BEEF-vdW run on Mn2FeB2 (manganese iron boride) [No. 127] (remark: doubtful: it includes the strain energy of another functional's geometry) finished: E_form = -0.38 eV atom⁻¹
WC run on CaWO4 [I41/a] (remark: doubtful: it includes the strain energy of another functional's geometry) finished: E_form = -2.69 eV atom⁻¹; vs experiment: formation enthalpy -1645.2 kJ/mol, or -2.8418 eV/atom (single crystal, 298 K)
r2SCAN+D3(BJ) run on BaZn2Sb2 (barium zinc antimonide) [No. 62] finished: E_form = -0.66 eV atom⁻¹
DFT (r2SCAN) run on Bi2WO6 [Aea2] finished: E_form = -1.86 eV atom⁻¹; vs experiment: Bi2WO6 (Pca21): formation enthalpy -1441 kJ/mol (oxide-melt solution calorimetry)
PET-OMat-S+D3(BJ) (machine-learned potential) run on CsRbAuP [Ama2] finished: E_form = -0.45 eV atom⁻¹
PET-MAD-S 1.6 (machine-learned potential) run on WVS4 (tungsten vanadium sulfide) [No. 51], 2D sheet, layer number N = 1 (remark: doubtful: it includes the strain energy of another functional's geometry) finished: E_form = -0.98 eV atom⁻¹
hybrid DFT (HSE06) run on MnAsSe4 [No. 12] (remark: doubtful: it includes the strain energy of another functional's geometry) finished: E_form = -0.21 eV atom⁻¹
PET-OMat-S (machine-learned potential) run on Li2Cu2In8AsP3S8 [No. 6] finished: E_form = -0.54 eV atom⁻¹
DFT (PBEsol) run on Cd5STe2Se2 [No. 8] finished: E_form = -0.38 eV atom⁻¹
MS0 run on ZrTi3N4H4 [No. 107] (remark: doubtful: it includes the strain energy of another functional's geometry) finished: E_form = -0.81 eV atom⁻¹
DFT (PBEsol) run on Sr4Ni4Sn2Si5Ge [No. 8] finished: E_form = -0.54 eV atom⁻¹
WC run on Li2ZnSiS2Te2 [No. 5] finished: E_form = -0.72 eV atom⁻¹